Computed values

crystal; symmetry; system; observed; functional; remark; result
trigonal ordered In0.5Al1.5NAs; P3m1; under an applied pressure of 10 GPa; -; PET-MAD-S 1.6 (machine-learned potential); without LO-TO splitting; highest-frequency Γ mode without LO–TO splitting 763 cm-1
trigonal CaAl2Si2O8; P-3; -; CaAl2Si2O8 (anorthite (triclinic), P-1): formation enthalpy -1010.1 kcal/mol; MACE-MPA-0 (machine-learned potential); -; E_f -3.2 eV/atom
trigonal TaMo3N4; P-3m1; -; -; r²SCAN+SOC; -; near-Fermi-level density of states (DOS, window half-width ≈ 0.2 eV) 0.347 states/eV per atom
monoclinic ordered K1.5Rb0.5AgSb; Pm; -; -; MACE-MPA-0 (machine-learned potential); -; softest optical mode frequency at q = 0 (negative if unstable) 51.68 cm-1
monoclinic Cd2HgSe3; Cc; -; -; MACE-MPA-0 (machine-learned potential); without LO-TO splitting; highest-frequency Γ mode without LO–TO splitting 163 cm-1
triclinic ordered BaGaTa0.5Nb0.5O5; P-1; -; -; HSE06; doubtful: it includes the strain energy of another functional's geometry; mixing energy relative to BaGaTaO5 and BaGaNbO5 in the C2/c structure 1.991 meV atom⁻¹
AlSb; -; +2.4% isotropic strain within the (110) plane; -; r²SCAN; -; "E(ε) − E(0) 12.17 meV atom⁻¹; average of the two in-plane principal stresses (tension taken as positive) 2.677 GPa"
cubic LiYPtSn; F-43m; -; -; PET-OMat-S+D3(BJ) (machine-learned potential); -; "polycrystalline shear modulus in the Voigt-Reuss-Hill approximation 59.73 GPa; VRH-averaged elastic modulus E 150.5 GPa; stiffness matrix element C11 159.0 GPa; stiffness matrix element C12 77.29 GPa; stiffness matrix element C44 77.06 GPa; Hill-averaged Poisson ratio 0.260"
monoclinic PtS2Cl2; C2/m; -; -; PET-MAD-S 1.6+D3(BJ) (machine-learned potential); -; bulk modulus K 35 GPa
MgCd2Zn2O5; R3m; +2% biaxial strain in the (10-10) plane; -; optPBE-vdW; -; volume per atom 14 Å3/atom
tetragonal Ag2CdSiSe4; I-42m; -; -; HSE06; -; volume per atom 26 Å3/atom
TiSe2; P21/c; -; TiSe2 (1T, normal (undistorted) phase, P-3m1): band gap 0.08 eV (single crystal, ARPES); r²SCANh; doubtful; theoretical energy band gap 0.5 eV